r2SCAN predicts that an O atom (neighbours Zn at 1.86 Å (which has 4 O), Zn at 1.90 Å (4 O), Zn at 1.92 Å (4 O); 3.65 Å from the defect) at interstitial H (charge -1; as H on metal; nearest metals Zn at 1.7 Å, Zn at 1.7 Å, Zn at 2.5 Å, Zn at 2.7 Å and Zn at 2.8 Å) in a-In-Zn-O (cation ratio In:Zn = 1:3) (remark: such values missed their lab check; a learned potential made the glass; usually not the lowest form at this charge) has a ¹⁷O quadrupole coupling C_Q (eQV_zz/h) of 4.85 MHz and an electric-field-gradient (EFG) asymmetry η of 0.23.

r²SCAN+rVV10 gives monoclinic HfO2, space group P21/c (lattice-matched to the polar phase's (011) plane under -2% biaxial strain, in its own preferred orientation by energy) a mean BEC of Hf of 5.16 e and a mean BEC of O of -2.58 e.

LAK on r²SCAN geometries predicts that an O atom (bonded to 1 In and 3 Zn; 3.57 Å from the defect) at an O vacancy (charge 0; the missing O was bonded to 4 Zn; nearest metals Zn at 1.4 Å, Zn at 1.7 Å, Zn at 2.1 Å, Zn at 2.5 Å and Zn at 3.6 Å) in a-In-Zn-O (cation ratio In:Zn = 1:5) (remark: such values missed their lab check; a learned potential made the glass) has a ¹⁷O quadrupole coupling C_Q (eQV_zz/h) of 2.54 MHz.

PBEsol gives perovskite-phase CaTiO3 with Sn occupying 6 of the Ti sites in 8 formula units (single quasirandom supercell with P21 symmetry at zero stress, pseudocubic axes a, b, c from shortest to longest) (remark: not checked against measurements; includes local shifts around the defects) a site-averaged Ti polar displacement δa of 0.000 Å, an average polar displacement of Ti along b of 0.106 Å, a mean Ti polar displacement ⟨uc⟩ of 0.000 Å and a point-charge polarization with formal ionic charges of 5.1 μC cm⁻².

rev-vdW-DF2 on r²SCAN+rVV10 geometries predicts that the reaction Si-OH + H2 → Si-H + H2O of one molecule with one Si-OH bond in amorphous SiO2 with one OH group to six Si (modelled as Si36O75H6) (at one 1.61 Å bond picked as typical, with the attacked Si bonded to 4 O, and the leaving O to 1 H and 1 Si at an angle of 127° to the bond) (remark: barely checked against measurements; the glass is a bond-switching model; probably about 0.2 eV too low, to judge by coupled cluster on molecules) has a barrier height ΔE‡ relative to the infinitely separated molecule and glass of 2.32 eV and an E_act with respect to the molecule's most favorable state next to the bond of 2.45 eV.

DD-RSH-CAM predicts that interstitial Ti in alpha-Si3N4 (P31c) (remark: a lower state may be missing; less sure for a partly filled d or f shell; this method missed its lab check) has a charge-state transition level (+3/+2) referenced to the VBM of 0.92 eV, a charge-state transition level (+3/+2) under the CBM of 6.33 eV, a charge-state transition level (+2/+1) referenced to the VBM of 4.61 eV, a charge-state transition level (+2/+1) under the CBM of 2.64 eV, a charge-state transition level (+1/0) referenced to the VBM of 5.63 eV and a charge-state transition level (+1/0) under the CBM of 1.62 eV.

r²SCAN+rVV10 gives h-BN-like AlN with 50% Sc substitution on the cation sublattice, layers constrained to be planar (εxx = εyy = +1% referred to the wurtzite phase's (0001) plane, one SQS realization, Al24Sc24N48) (remark: not checked against measurements) a total energy relative to the wurtzite-structure film of 40.9 meV per formula unit.

r²SCAN+rVV10//rev-vdW-DF2 gives the reaction CoCp2(g) → Co(s) + 15/2 C(s) + 5/2 CH4(g) (remark: this method missed its lab check, putting depositions too far uphill) an electronic energy of reaction of -5.12 eV, a reaction free energy ΔG(T = 200 °C, pi = 1 bar for each gas) of -5.77 eV, a reaction free energy ΔG(T = 300 °C, pi = 1 bar for each gas) of -5.90 eV and a reaction free energy ΔG(T = 400 °C, pi = 1 bar for each gas) of -6.01 eV.

r2SCAN predicts that interstitial Ti in alpha-Al2O3 (R-3c) (remark: the guest may have taken a host atom's site) has a net atomic charge of Ti from Bader analysis, defect charge state +4 of 2.36 e and a net atomic charge of Ti from Bader analysis, defect charge state +3 of 2.02 e.

r2SCAN gives polar o-HfO2 co-doped on the cation sublattice with Y (12.5%) and Ta (12.5%) (fully relaxed (zero stress), one Hf24Y4Ta4O64 SQS realization, single ferroelectric domain, Voigt axes 1 ∥ long lattice vector and 3 ∥ P counted from fluorite) (remark: not checked against measurements) an elastic stiffness constant C44 of 90 GPa, an elastic stiffness constant C55 of 82 GPa and an elastic stiffness constant C66 of 125 GPa.

r2SCAN gives Ti2InC (P63/mmc) a cell parameter a of 3.132 Å and a lattice parameter c of 14.141 Å. In experiments on Ti2InC (P63/mmc), a = 3.133, c = 14.1 Å (211 MAX phase, hexagonal, powder, 300 K, synchrotron XRD).

RPBE//rev-vdW-DF2 predicts that the (CH3)3CN* adlayer on Mo–Si-terminated tetragonal MoSi2(110) (surface cell area 1.25 nm²) (remark: not checked against measurements; a forced packing, past saturation) has an adlayer formation energy per adsorbate at 4.0 nm⁻², from CH4(g), NH3(g) and H2(g) of 4.49 eV.